First-principles data

crystal, symmetry, case, theory, remark, result, lab value
SrThN2, "P6_3/mmc, No. 194", -, r²SCAN+rVV10, -, total magnetic moment per atom 0.00 Bohr magnetons per atom, -
UWB2, "Pnma, No. 62", -, "r²SCAN, from the Fermi surface", -, direction-averaged plasma frequency 1.63 eV, -
CaZnAl2, "Cmcm, No. 63", -, r2SCAN meta-GGA, -, cell volume per atom 19.7 Å³/atom, -
silver bismuth disulfide, "Fd-3m, No. 227", -, an optimally tuned hybrid with spin-orbit coupling, -, calculated band gap 0.81 eV, "AgBiS2 (cubic distorted rocksalt, Fm-3m): optical gap 0.9 eV (bulk)"
defect chalcopyrite cadmium thiogallate, "I-4, No. 82", -, r2SCAN meta-GGA, -, m_h* along the heaviest direction 1.39 m_0; separation ΔE between the top valence band and the next lower band at the hole band edge 0.02 eV; smallest splitting between the lowest and next conduction bands near the conduction band minimum 1.17 eV; closest approach in energy of the top valence band to the next lower band around the VBM 0.00 eV, "hole mass 0.59 m_e (single crystal, 10 K, analysis of measured exciton spectra)"
lead magnesium tungstate, "R3, No. 146", -, "a calculation of effective masses (r²SCAN on HSE06's structure, without spin-orbit coupling)", -, "averaged hole mass from the r2SCAN meta-GGA 0.86 m_0; m*_DOS,e 2.29 m_0; m*_e along the lightest axis 1.14 m_0; maximum directional electron effective mass 1.61 m_0; interband spacing to the next-higher band at the electron band edge 0.00 eV; valence-band DOS effective mass 1.91 m_0", -
CsSn2I4Cl, "I4/mcm, No. 140", -, r2SCAN meta-GGA, -, "m*_e along the lightest axis 0.50 m_0; maximum directional electron effective mass 39.79 m_0; m*_DOS,e 1.51 m_0; interband spacing to the next-higher band at the electron band edge 0.07 eV; smallest splitting between the lowest and next conduction bands near the conduction band minimum 0.07 eV; lowest hole effective mass in any crystal direction 1.46 m_0", -
Sr5PdCd4, "P4/m, No. 83", -, DFT (PBEsol), -, cell volume per atom 29.8 Å³/atom, -
LiTiPt2, "Fm-3m, No. 225", -, r2SCAN meta-GGA, -, solar absorptance of a flat surface 38 %; plasmonic quality factor −ε_1/ε_2 at 350 nm 0.00; R(350 nm) 41 %; daylight transmittance at a film thickness of 10 nm 29 %; polarization-dependent reflectance difference (350 nm) 0 points; ratio of the two largest principal plasma energies (smaller/larger) 1, -
Sc6N2H7, "P-31m, No. 162", -, r2SCAN meta-GGA, -, crystal density 3.38 g/cm³; decomposition energy ΔE_d (compound minus competing phases) 35 meV atom⁻¹; E_coh 4.42 eV per atom; N(E_F) 0.23 per eV per atom, -
LaPO4, P21/c, -, r2SCAN meta-GGA, -, calculated band gap 5.37 eV, band gap 8.7 eV
Tb6MgO6Cl8, "P-3m1, No. 164", temperature: 300, r²SCAN+rVV10, -, "r2SCAN-BTE orientationally averaged lattice thermal conductivity at 300 K in the isotopically pure limit 10.74 W/(m·K); τ_4ph⁻¹/τ_tot⁻¹ for heat-carrying modes (r2SCAN-BTE, T = 300 K) 5 %; phonon mean free path at which the normalized cumulative κ_L reaches 0.5 (BTE with r2SCAN, T = 300 K) 40.7 nm", -
InSn, "P2_13, No. 198", -, r2SCAN meta-GGA, -, heat of formation 0.10 eV per atom, -
Rb2ScInF6, "Fm-3m, No. 225", start: r²SCAN, GW (G0W0 from r²SCAN), -, calculated band gap 6.49 eV, -
Li2Ni3Si4, "P-3m1, No. 164", -, r2SCAN meta-GGA, -, "hyperbolic bandwidth 0.00 eV; CIE 1976 a,b chroma 17; L* value 79; a* 4; CIE b* 16; smallest principal value of ħω_p 4.00 eV", -
KAuBr2, I4/mcm, -, r²SCAN+rVV10 with independent particles and HSE06's gap, -, ion-clamped dielectric constant within the independent-particle approximation (IPA) 3.95; V-number 17.1; polarization anisotropy of the absorption onset 0.00 eV; absorption coefficient at 589 nm 0.00 per μm, -
LuAuO2, "P6_3/mmc, No. 194", -, HSE06 hybrid DFT, -, calculated band gap 3.55 eV, -
ordered SbOI0.5Cl0.5, "C2/m, No. 12", -, "an independent-particle absorption spectrum (r²SCAN, shifted to HSE06's gap)", "by direct transitions alone, 0.20 eV above the indirect gap", optical absorption edge taken at α = 1 μm⁻¹ 3.32 eV, -
NaSr3F6, "R-3m, No. 166", -, rev-vdW-DF2, -, crystal density 3.50 g/cm³; decomposition energy ΔE_d (compound minus competing phases) 61 meV atom⁻¹; N(E_F) 0.07 per eV per atom, -
Hf2ZrGeO8, "I-42m, No. 121", -, r2SCAN meta-GGA, -, crystal density 8.25 g/cm³; decomposition energy ΔE_d (compound minus competing phases) 11 meV atom⁻¹; E_coh 7.04 eV per atom, -
Cu2BeSnS4, "I-42m, No. 121", -, r2SCAN meta-GGA, -, cell volume per atom 18.3 Å³/atom, -
MgMn2B4, "Immm, No. 71", -, r2SCAN meta-GGA, -, maximum local magnetic moment 2.59 μB; saturation magnetisation μ_0M_s 0.00 T; magnitude of the spin polarisation of the Fermi-level density of states 0.0 %; energy gain of the FM state over the most stable alternative spin configuration -19 meV per magnetic atom, -
RbBr5, "P6_3/mmc, No. 194", -, r²SCAN+rVV10, -, heat of formation -0.63 eV per atom, -
ThTc2Al3, P6/mmm, -, DFT (PBE), -, "signed spin polarisation of the current (majority +, minority −) 0.0 %", -
lead monoxide, "P4/nmm, No. 129", -, r2SCAN meta-GGA, -, m_e* 0.51 m_0, -
Sr2PtTiO6, "I4/m, No. 87", -, HSE06 hybrid DFT, -, calculated minimum direct band gap 2.59 eV, -
YMgGa, "P-62m, No. 189", -, r2SCAN meta-GGA, -, "hyperbolic bandwidth 0.00 eV; CIE 1976 a,b chroma 4; L* value 82; a* -3; CIE b* 3; solar absorptance of a flat surface 41 %", -
KThSe4, "Cmmm, No. 65", "wavelength: 633, thickness: 10", DFT (PBEsol), -, smallest principal value of ħω_p 0.04 eV; R(633 nm) 45 %; plasmonic quality factor −ε_1/ε_2 at 633 nm 0.00; L* value 70; a* 0.00; CIE b* 10, -
La4NpS5, "I4/m, No. 87", -, time-dependent LDA, -, energy of the dominant peak in the electron energy-loss spectrum from time-dependent DFT 26.9 eV, -
Rb2Nb4O5F2, I4/mmm, -, anisotropic Eliashberg theory in PBEsol, -, anisotropic Eliashberg T_c 0.0 K, -
CaPt3Al2, "P6/mmm, No. 191", -, DFT (PBE), -, cell volume per atom 18.0 Å³/atom, -
ScSCl, "Pmmn, No. 59", -, r²SCAN+D4, -, heat of formation -2.35 eV per atom, -